Computed values

spinel cobalt orthogermanate by HSE06 => calculated electronic band gap 3.10 eV [expt.: band gap = 3.16 eV (diffuse reflectance)]
Li1 Nb2 O5 in Cmcm, orthorhombic, (110) surface plane by r2SCAN => work function φ 3.05 eV
CaCO3 (calcium carbonate) in P321, trigonal by r2SCAN => volume per atom 12.3 A^3/atom [expt.: CaCO3 (R-3c): volume = 12.27 Å³/atom (diffraction)]
Cd1 Se3 Zn2 in Cc, monoclinic by r2SCAN+rVV10 => B0 63 GPa